CdI2-type magnesium iodide was studied in PBE+D3, where its lattice constant a equals 4.124 Å and its lattice constant c equals 6.831 Å. In experiments on MgI2 (P-3m1), a = 4.15, c = 6.89 Å (CdI2 type (C6)).
Within r2SCAN+D3, GdRh2Si2 [I4/mmm] is found to have a volume of 16.2 Å³/atom.
iron(II) aluminate spinel was studied in vdW-DF2 (remark: in its own antiferromagnetic order), where its net magnetic moment equals 0.00 μB/atom.
Within QSGW, CaNb2O6 [Pbcn] (on the r2SCAN structure) is found to have a calculated band gap of 6.87 eV.
Within DFT-PBE, Be2SiO4 [R-3] is found to have a static dielectric constant of 6.3. As measured, it has a static permittivity of 6.21 (phenakite).
Within BEEF-vdW, orthorhombic LaNi$_{12}$B$_6$ [Cmc2$_1$, No. 36] is found to have a lattice constant a of 9.657 Å, a lattice constant b of 7.450 Å and a lattice constant c of 11.148 Å. In the lab, it shows a = 9.598, b = 7.414, c = 11.075 Å (diffraction, on the paper's own axes).
Within B3LYP, α-dysprosium(III) sulfide is found to have a lattice constant a of 7.561 Å, a lattice constant b of 3.902 Å and a lattice constant c of 15.247 Å. When it is measured, a = 10.609, b = 3.864, c = 10.429 Å (diffraction, on the paper's own axes).
europium iron garnet (Eu$_3$Fe$_5$O$_{12}$) was studied in PBE+U, where its bulk modulus equals 132 GPa. When it is measured, the bulk modulus is 155 GPa (garnet, single crystal, 298 K, from single-crystal stiffnesses).
cubic boron arsenide [F-43m, No. 216] was studied in rev-vdW-DF2, where its isotropic shear modulus equals 126 GPa, its isotropic Young's modulus equals 287 GPa, its isotropic Poisson's ratio equals 0.141, its elastic constant C11 equals 268 GPa, its elastic constant C12 equals 65.7 GPa and its elastic constant C13 equals 65.7 GPa. In the lab, it shows a shear modulus of 128 GPa (zinc blende, single crystal, from measured elastic constants), a Young's modulus of 388 GPa (cubic, single crystal), a Poisson's ratio of 0.22 (cubic), a C11 of 291 GPa (single crystal, 295 K, picosecond interferometry) and a C12 of 76 GPa (single crystal, 295 K, picosecond interferometry).
Within PBE+D3, rhombohedral SnP$_2$S$_6$ [R3, No. 146] is found to have a lattice constant a of 5.995 Å and a lattice constant c of 19.193 Å. In the lab, it shows a = 5.999, c = 19.424 Å (layered rhombohedral R3, hexagonal setting).
rock salt lithium fluoride was studied in DFT-r2SCAN, where its elastic constant C66 equals 69.6 GPa.
Within rev-vdW-DF2, tetragonal CCoTS (Cu$_2$CoSnS$_4$) [I-42m, No. 121] is found to have a volume of 19.3 Å³/atom. Measurements on it find a volume of 19.63 Å³/atom (diffraction).